First-principles data

- rhombohedral Y2Sb2Te3 in R-3m, rhombohedral: optB88-vdW density of states within about 0.2 eV of the Fermi level 1.040 states/eV per atom
- Sc2CuIn3 in P3m1: HSE06 volume 21.5 Å³ per atom
- rhombohedral NbMo6 in R-3m, rhombohedral: r2SCAN lattice constant a 4.487 Å, lattice constant c 19.23 Å, density 9.935 g/cm³, mean distance to the nearest neighbour 2.722 Å, shortest distance from Nb to its first shell of neighbours 2.755 Å, longest distance from Nb to its first shell of neighbours 2.768 Å
- monoclinic ordered VSe0.25S0.75Te in Cm, monoclinic: HSE06+D3(BJ) computed band gap 0.00 eV
- tetragonal Mg3Co4Ga in P4/mmm, tetragonal: optB88-vdW+SOC density of states within about 0.2 eV of the Fermi level 1.115 states/eV per atom, largest spin moment on one atom 0.613 μB, largest orbital moment on one atom, in size 0.064 μB
- tetragonal Nb2MoRu4Ag in P4/mmm, tetragonal, (001)-plane biaxial strain: -2%: r2SCAN strain normal to the (001) plane 3.866 %
- monoclinic Sr2CuN2O8 in C2/m, monoclinic: HLE17 magnetic moment 0.08 μB per atom
- FeNbF6 in Fm-3m, at 6 GPa: r2SCAN volume 15.1 Å³ per atom; vs lab value: FeNbF6 (R-3) at ambient pressure: volume = 14.92 Å³/atom (diffraction)
- KAg3ZrSe2S2 in Cmm2, +2% biaxial strain in the (001) plane: HSE06 longest distance from Se to its first shell of neighbours 2.776 Å, strain normal to the (001) plane -1.413 %
- orthorhombic InCrFBrCl in Pmm2, orthorhombic, in the ferromagnetic phase: PBEsol magnetic moment 0.80 μB per atom
- tetragonal VCuIn2 in P4/mmm, tetragonal: r2SCAN bulk modulus 116 GPa
- cubic ordered Nb3In0.5Ga0.5 in Pm-3, cubic, +1.2% uniaxial deformation along [111]: optB88-vdW (remark: doubtful: the cells may differ in a second way, such as a distortion that only some of them made, so their differences needn't come from the stated change) density of states within about 0.2 eV of the Fermi level 1.357 states/eV per atom
- monoclinic RbGaP in C2/m, monoclinic: PBEsol hole mass (harmonic mean over directions) 0.407 m_e, shear modulus (Hill average) 20.40 GPa, Young's modulus (Hill average) 49.80 GPa, Poisson's ratio (Hill average) 0.221, longitudinal speed of sound in a polycrystal 3.701 km/s
- tetragonal ZrFeSi in P4/nmm, tetragonal: HISS volume 15.1 Å³ per atom
- tetragonal Ti3Pd5 in P4/mmm, tetragonal: r2SCAN density of states within about 0.2 eV of the Fermi level 0.618 states/eV per atom, shear modulus (Hill average) 47.80 GPa, Young's modulus (Hill average) 131.6 GPa, elastic constant C11 210.1 GPa, elastic constant C12 186.4 GPa, elastic constant C13 133.2 GPa
- monoclinic C4H4I2CdN2 in C2/c, monoclinic: rVV10 electron effective mass 1.67 electron masses